When B2 CoAl (Pm-3m) is calculated with DFT-PBE, the atomic volume is 11.6 Å3/atom.

When dreyerite (BVO) is calculated with SevenNet-0 (machine-learned potential), the atomic volume is 14.9 Å3/atom. As measured, it has a volume of 14.63 Å³/atom (diffraction).

We ran PET-MAD-S 1.6+D3(BJ) (machine-learned potential) on IF3 (Cmc21) (remark: doubtful: it relaxed to a cell whose proportions differ from the given one's by over 8%) and found that its atomic volume is 16.9 Å3/atom.

We ran MACE-MPA-0+D3(BJ) (machine-learned potential) on InAl2GaO6 (R3) and found that its atomic volume is 9.8 Å3/atom.

We ran DFT-PBEsol on Ag2 Ga1 Li1 (Fm-3m) and found that its atomic volume is 15.3 Å3/atom.

We ran SevenNet-l3i5 (machine-learned potential) on As1 Ni4 P2 S4 Sb1 (P1) and found that its atomic volume is 15.3 Å3/atom.

We ran PW91 on Zr2GeSi3N8 (Pm) and found that its atomic volume is 12.9 Å3/atom.

When GeSi2O6 (C222) is calculated with MACE-MPA-0+D3(BJ) (machine-learned potential), the atomic volume is 14.6 Å3/atom.

We ran SevenNet-l3i5 (machine-learned potential) on Nb2CN (P-3m1) and found that its atomic volume is 11.2 Å3/atom.

We ran PET-OMat-S (machine-learned potential) on Zn3CdTe4 (P-43m) and found that its atomic volume is 31.2 Å3/atom.

When manganese aluminum boride MAB phase is calculated with PET-OMat-S (machine-learned potential), the atomic volume is 9.0 Å3/atom. As measured, Mn2AlB2 (Cmmm) has a volume of 9.35 Å³/atom (diffraction).

We ran DFT-PBE on In3GaP3As (Pm) and found that its atomic volume is 25.8 Å3/atom.